According to r2SCAN+SOC, Hf2Nb2N3 [#44] has a volume of 12.6 Å³/atom. According to PET-OMAD-S+D3(BJ) (machine-learned potential), ZnGa2SnN4 [#82] has an elastic constant C44 of 115.4 GPa, a Poisson's ratio (Hill average) of 0.293, a longitudinal speed of sound in a polycrystal of 6.522 km/s, a transverse speed of sound in a polycrystal of 3.529 km/s and an elastic Debye temperature of 510.6 K. According to HSE06, YZnGa [#186] (at 8 GPa) (remark: without LO-TO splitting) has a top optical phonon of 241 cm-1. When unstrained SrSiO3 (C2/c) is measured, the volume is 14.87 Å³/atom (293 K, diffraction). At the PBEsol level, α-SrSiO3 [C2/c] (+0.8% biaxial strain in the (100) plane) shows a volume of 14.9 Å³/atom. Experimentally, RuB2 (Pmmn) has a volume of 8.97 Å³/atom (diffraction). According to HSE06, orthorhombic RuB2 has a volume of 8.8 Å³/atom. According to PBEsol, TlHHfF6 [#1] has a lattice constant c of 6.281 Å, a density of 5.048 g/cm³ and a mean distance to the nearest neighbour of 1.756 Å. At the SevenNet-l3i5 (machine-learned potential) level, Sr2SiF8 [#12] (+3% uniaxial strain along [001], other dimensions held) shows an energy relative to the unstrained cell of 4.769 meV/atom and a uniaxial stress, positive in tension of 3.271 GPa. At the HSE06 level, Pb3CdSnS5 [R3m] (+1% uniaxial strain along [0001]) (remark: without LO-TO splitting) shows a top optical phonon of 247 cm-1. At the PET-OMAD-S+D3(BJ) (machine-learned potential) level, Cs2SiAsP [#46] shows a volume of 31.0 Å³/atom. According to r2SCAN, LuAlO3 [#167] has a volume of 9.9 Å³/atom. At the r2SCAN level, L12 CrPd3 (-0.5% uniaxial strain along [001]) shows a density of states within about 0.4 eV of the Fermi level of 1.107 states/eV per atom, a highest zone-centre vibration of the computed cell of 242.1 cm⁻¹, a largest spin moment on one atom of 3.570 μB, an energy relative to the unstrained cell of 0.108 meV/atom and a uniaxial stress, positive in tension of -0.477 GPa. According to PET-MAD-S 1.6 (machine-learned potential), SrGe2Bi [P4/mmm] has a shear modulus (Hill average) of 20.61 GPa, a Young's modulus (Hill average) of 54.18 GPa, an elastic constant C11 of 66.85 GPa, an elastic constant C12 of 36.96 GPa, an elastic constant C13 of 39.67 GPa and an elastic constant C33 of 72.15 GPa. At the PET-MAD-S 1.6 (machine-learned potential) level, Y4SnN2S [#187] shows a lowest optical phonon at the zone centre (negative if imaginary) of 58.29 cm⁻¹. According to r2SCAN0, Ga2AlP3 [P3m1] has a theoretical smallest direct gap of 3.771 eV. According to r2SCAN, Na2SrGeI6 [#146] (on the lattice of Na2SrSnI6) (remark: without LO-TO splitting) has a top optical phonon of 143 cm-1. According to r2SCAN, Ir2CuZn4 [#65] (on the lattice of Ir2AuZn4) has a mean distance to the nearest neighbour of 2.570 Å and a mean distance from the Cu site to its 12 nearest neighbours of 2.728 Å.